monoclinic TaSnSe4 (P2/m) was studied in rev-vdW-DF2, where its density of states within about 0.2 eV of the Fermi energy equals 0.446 states/eV per atom, its isotropic shear modulus μ (Hill approximation) equals 19.22 GPa and its VRH-averaged elastic modulus E equals 48.26 GPa.
rhombohedral ordered In0.5Al0.5P0.5As0.5 (R3m) (biaxial ε_∥ = +2%, (10-10) plane) was studied in HSE06@PBE, where its calculated energy gap equals 1.1 eV.
cubic Ni2AgAl (Fm-3m) was studied in PET-OMat-S (machine-learned potential), where its volume equals 13 Å³ per atom.
Within PBEsol, CuCoPtNi (Pmmm) (remark: doubtful) is found to have a Fermi-surface average of v_F of 2.305 10⁵ m/s.
TiTaSi4 (P21/m) (P21/m order with 33% unlike pairs) was studied in LDA, where its volume equals 14 Å³ per atom.
Within GFN1-xTB (tight binding), w-BN (P63mc) (+3% biaxial strain in the (0001) plane) is found to have a calculated energy gap of 8.9 eV. As measured, unstrained BN (phase not stated) has a band gap of 6.4 eV (300 K, indirect).
hemimorphite (H2Zn2SiO5) was studied in revTPSS (remark: doubtful: it includes the strain energy of another functional's geometry), where its formation energy from the elements equals -1.6 eV atom⁻¹. In the lab, it shows a formation enthalpy of -3865 kJ/mol for Zn4Si2H4O10 (298.15 K, melt solution calorimetry).
orthorhombic ordered Sn0.5Ge0.5Se (Pmc21) ((001) biaxial strain, ε_∥ = +1%, ε_⊥ = 0) was studied in rev-vdW-DF2, where its mean NN distance equals 2.641 Å, its shortest Sn–X distance (X in the first shell) equals 2.809 Å and its largest Sn–ligand distance in the first coordination shell equals 2.832 Å.
BaSrF4 (P4/nmm) (+1% biaxial strain in the (001) plane, other dimensions held) was studied in PBEsol, where its wavenumber of the lowest-lying optical phonon at the Brillouin zone centre (negative if imaginary) equals 62.53 cm-1, its mean clamped-ion dielectric constant equals 2.340, its mean long-wavelength refractive index equals 1.530 and its linear birefringence (e-ray index minus o-ray index) equals -0.001.
tetragonal KNaPbN2 (P-4m2) (uniaxially strained by +0.75% along [110]) was studied in PBE (remark: doubtful), where its density of states within about 0.2 eV of the Fermi energy equals 0.152 states/eV per atom.
Within PBEsol, PtNi2 (P-3m1) is found to have a magnetic moment of 0.6 μ_B/atom.
Within PBE+SOC, orthorhombic barium monogermanide (Cmcm) is found to have a density of states within about 0.2 eV of the Fermi energy of 0.287 states/eV per atom.
Within HSE06@PBE, rhombohedral InAl5N6 (R3) is found to have a calculated smallest direct gap of 4.045 eV.
simple cubic elemental silicon ((111) biaxial strain, ε_∥ = +2%, ε_⊥ = 0) was studied in PET-OMAD-S (machine-learned potential), where its strain energy E_s equals 7.967 meV atom⁻¹ and its direction-averaged in-plane stress σ_ip (positive for tension) equals 4.037 GPa.
Within SCAN, rhombohedral Fe4CoNi2 (R-3m) is found to have a calculated energy gap of 0.0 eV.
hexagonal ordered Sr0.5Ca0.5O (P-6m2) (uniaxially strained by -1% along [1-100]) was studied in PBE0@PBE, where its calculated smallest direct gap equals 5.773 eV.
Within LDA, monoclinic MgAl (P2/m) (uniaxially strained by +1% along [001]) is found to have a volume of 19 Å³ per atom.
Within rigid-ion Morse (force field), ZrTi2GeO8 (P2) (+1.5% uniaxial strain along [010]) is found to have a strain energy E_s of 1.874 meV atom⁻¹ and a longitudinal stress in uniaxial tension (+) or compression (−) of 3.371 GPa.
Within LDA, L12 trinickel aluminide (under 8 GPa) (remark: doubtful: the smearing may have much effect on the result) is found to have a density of states within about 0.2 eV of the Fermi energy of 1.100 states/eV per atom, a Fermi-surface average of v_F of 2.194 10⁵ m/s and a maximum spin magnetic moment on a single atom of 0.001 μB. In the lab, Ni3Al (cubic Cu3Au type (L1_2), Pm-3m) at ambient pressure shows an ordered moment of 0.075 μB (for Ni, magnetisation).
Within PET-MAD-S 1.6 (machine-learned potential), orthorhombic Hg2MgSe2Te (Immm) is found to have a volume of 25 Å³ per atom.
trigonal YLuO3 (P3m1) (biaxial ε_∥ = -1%, (11-20) plane) was studied in PET-MAD-S 1.6 (machine-learned potential), where its strain energy E_s equals 1.621 meV atom⁻¹ and its direction-averaged in-plane stress σ_ip (positive for tension) equals -2.015 GPa.
hexagonal DyNi3Au2 (P6/mmm) was studied in PBE, where its formation energy from the elements equals -0.4 eV atom⁻¹.
Within rSCAN, Mn3PtN (P-4m2) (-3.6% biaxial strain in the (001) plane) is found to have a magnetic moment of 0.0 μ_B/atom.
orthorhombic W3VGeSi7 (Imm2) was studied in PBEsol, where its formation energy from the elements equals -0.4 eV atom⁻¹.